## Sr2Cd(CN)6 (space group C2)
r²SCAN results
atomic volume: 19.6 Å^3/atom

## LiMnGaF7 (space group C2)
r2SCAN+U results
atomic volume: 11.0 Å^3/atom

## rock-salt CoO
HSE06+D3 results
atomic volume: 9.6 Å^3/atom
experiment: volume = 9.68 Å³/atom (diffraction)

## EuZnAsF (space group P4/nmm)
r²SCAN results
atomic volume: 18.6 Å^3/atom

## CsAl2F6 (space group R-3m)
r²SCAN results
atomic volume: 15.2 Å^3/atom

## SiO2N (space group Fdd2)
r²SCAN results
atomic volume: 15.3 Å^3/atom

## Cs2BeCl4 (space group P21/m)
r²SCAN results
atomic volume: 32.6 Å^3/atom

## Na4SrSI4 (space group P42/m)
r²SCAN results
atomic volume: 32.3 Å^3/atom